Crystal & Symmetry & Case & Functional & Remark & Result & experiment \\
\hline
ThRu2B2 & Fddd & - & r2SCAN & - & shear modulus G 60 GPa; Young's modulus 164 GPa & - \\
Cu6CrO8 & C2/m & - & r2SCAN+U & the magnetic order is undecided & maximum local moment m_max 2.26 μB; spontaneous magnetization 0.00 T; absolute spin polarisation at the Fermi level 0.00 %; min(E_non-FM) − EFM -66 meV per magnetic atom & - \\
BaGa2SiS6 & P1 & - & HSE06 & - & calculated band gap Eg 3.90 eV & BaGa2SiS6 (alloy, R3): band gap 3.75 eV \\
Ta2MoIr & Fm-3m & - & the RPA on formation and cohesion (on r2SCAN's orbitals) & - & cohesive energy E_coh from ACFDT-RPA 7.84 eV atom⁻¹; ΔEf^RPA -0.408 eV atom⁻¹ & - \\
Ca2PbO4 & Pbam & - & r2SCAN & - & ε∞ (r2SCAN) 4.27 & - \\
Ti3NbIn2N2 & P3m1 & double counting: fixed, bands: r2scan, kelvin: 600 & r2SCAN+DMFT at 600 K with a fixed double counting & - & share of the density of states projected onto magnetic ions at the poorer gap edge in dynamical mean-field theory (0 if there is no gap or a wide band sets it) 0.00 % & - \\
GdTe2 (gadolinium ditelluride) & P4/nmm & - & r2SCAN & - & ρ_calc 7.67 g/cm³; signed distance to the hull of all other phases (positive above) 29 meV/atom; cohesive energy 4.22 eV atom⁻¹; DOS at EF 0.20 per eV per atom & - \\
Mn2CoAl2B2 & Cmmm & (150) surface & r2SCAN & - & E_surf 2.42 J m⁻² & - \\
orthorhombic magnesium germanium nitride & - & - & r2SCAN+rVV10, quasi-harmonic to first order & - & αV/3 at 300 K (r2SCAN) 4.1 ×10⁻⁶ K⁻¹; average linear thermal expansion coefficient from 300 to 1000 K calculated with r2SCAN 5.9 ×10⁻⁶ K⁻¹; average Grüneisen parameter at 300 K (r2SCAN) 0.82; constant-volume thermal pressure coefficient at 300 K from the r2SCAN functional 1.97 MPa/K & - \\
Tl2CuAsO4 & P21 & - & r2SCAN+U & - & ρ_calc 7.37 g/cm³; signed distance to the hull of all other phases (positive above) 22 meV/atom & - \\
Sr2Mn2O5 & Pbam & - & r2SCAN & - & ρ_calc 5.40 g/cm³; signed distance to the hull of all other phases (positive above) -24 meV/atom; cohesive energy 5.33 eV atom⁻¹ & - \\
RbScS2 & R-3m & (10-17) surface & r2SCAN & - & E_surf 0.42 J m⁻² & - \\
KTlSiSe3 & C2/m & (110) surface & r2SCAN & - & E_surf 0.12 J m⁻² & - \\
HfMnNi4 & F-43m & - & the RPA on formation and cohesion (on r2SCAN's orbitals) & from α-Mn & ΔEf^RPA -0.364 eV atom⁻¹ & - \\
Mg4TeSe2S & P-4m2 & - & r2SCAN & - & mean atomic volume 27.0 A^3/atom & - \\
CeMo6S8 & R-3 & (01-12) surface & r2SCAN+rVV10 & - & E_surf 0.95 J m⁻² & - \\